Calculated properties

We ran DFT-r2SCAN on orthorhombic Fe5Co4Si3 (space group Imm2, No. 44) and found that its volume is 10.8 Å³ per atom.
We ran MACE-MPA-0 (machine-learned potential) on monoclinic Ti3NbCo4Si4 (space group Pm, No. 6) and found that its volume is 14.5 Å³ per atom.
When monoclinic TiNb2Si5Ge (space group C2, No. 5) is calculated with HSE03, the volume is 14.5 Å³ per atom.
When monoclinic WMoS3Se (space group Cm, No. 8) is calculated with MACE-MPA-0+D3(BJ) (machine-learned potential), the volume is 18.4 Å³ per atom.
We ran PET-OMat-S (machine-learned potential) on orthorhombic Hf2Co2Zn (space group Immm, No. 71) and found that its volume is 15.5 Å³ per atom.
When monoclinic SrPtAlGaSi (space group C2, No. 5) is calculated with PET-OMat-S (machine-learned potential), the volume is 20.1 Å³ per atom.
When tetragonal Y2Rh2Au (space group P4/mbm, No. 127) is calculated with DFT-PBEsol, the volume is 19.5 Å³ per atom.
When rhombohedral BeZn3Se3S (space group R3m, No. 160) is calculated with DFT-HSE06, the volume is 20.7 Å³ per atom.
We ran DFT-HSE06 on monoclinic Nb2Mo2WAl (space group Cm, No. 8) and found that its volume is 16.3 Å³ per atom.
We ran PET-OMAD-S (machine-learned potential) on tetragonal V2MoPd (space group P4/mmm, No. 123) and found that its volume is 14.0 Å³ per atom.
We ran DFT-r2SCAN on monoclinic YO2 (space group C2/m, No. 12) and found that its volume is 12.9 Å³ per atom. In the lab, YO2 (P21/c) shows a volume of 17.16 Å³/atom (diffraction).
We ran DFT-r2SCAN on MgNa2SiSe4 (space group Fmm2) and found that its volume is 27.3 Å³ per atom.
When monoclinic Ba2ZnNAs (space group P2_1/m, No. 11) is calculated with DFT-HSE06, the volume is 26.2 Å³ per atom.
We ran MACE-MPA-0 (machine-learned potential) on tetragonal Y2NiN2 (space group I4/mmm, No. 139) and found that its volume is 14.4 Å³ per atom.
We ran PET-OMat-S (machine-learned potential) on orthorhombic In2Ga2NAs3 (space group Pmm2, No. 25) and found that its volume is 22.8 Å³ per atom.
When Mg8Au2Cu4AlGa (space group P2/m) is calculated with DFT-HSE06, the volume is 17.0 Å³ per atom.
When monoclinic LiAg5Sc2Bi4 (space group C2/m, No. 12) is calculated with PET-MAD-S 1.6 (machine-learned potential), the volume is 22.5 Å³ per atom.
When PdAuAg (space group C2) is calculated with PET-MAD-S 1.6 (machine-learned potential), the volume is 16.6 Å³ per atom.
When monoclinic FeAsSe (space group P2_1/c, No. 14) is calculated with MACE-MPA-0 (machine-learned potential), the volume is 15.8 Å³ per atom.
When TaMoWAl (space group I4/mmm) is calculated with EAM (force field) (remark: doubtful: it relaxed to a cell whose proportions differ from the given one's by over 8%), the volume is 16.7 Å³ per atom.
We ran DFT-PBEsol on monoclinic Sr3CaGe2S8 (space group C2, No. 5) and found that its volume is 26.5 Å³ per atom.
We ran DFT-r2SCAN on BaAuO2 (space group R-3m) and found that its volume is 23.2 Å³ per atom.
When monoclinic LuScTaNbO8 (space group P2, No. 3) is calculated with SevenNet-0 (machine-learned potential), the volume is 12.4 Å³ per atom.
We ran DFT (LDA) on trigonal Al2SiGeO6 (space group P31m, No. 157) and found that its volume is 11.1 Å³ per atom.
We ran r2SCAN+D3(BJ)-ATM on rhombohedral Sc3CF3 (space group R-3, No. 148) and found that its volume is 13.2 Å³ per atom.
We ran WC on monoclinic CaMg2Tl4Al2 (space group C2/m, No. 12) and found that its volume is 24.0 Å³ per atom.
When tetragonal LaVO4 (space group I4_1/a, No. 88) is calculated with MACE-MPA-0 (machine-learned potential), the volume is 13.8 Å³ per atom. As measured, LaVO4 (P21/c) has a volume of 13.90 Å³/atom (293 K, diffraction).
We ran r2SCAN+rVV10 on orthorhombic Ca8PdAu5Zn2 (space group Fmm2, No. 42) and found that its volume is 24.8 Å³ per atom.
We ran HSE12s on tetragonal KHBr2 (space group I4/mcm, No. 140) and found that its volume is 28.5 Å³ per atom.
We ran PET-MAD-S 1.6 (machine-learned potential) on Ti6AuAs2 (space group P-62m) and found that its volume is 16.6 Å³ per atom.
We ran DFT (LDA) on AgAlTe2 (space group P-4m2) and found that its volume is 28.9 Å³ per atom. Experiment gives AgAlTe2 (I-42d) a volume of 29.31 Å³/atom (diffraction).
We ran DFT-PBEsol on Ti8V3CrIr4 (space group Pm-3m) and found that its volume is 14.3 Å³ per atom.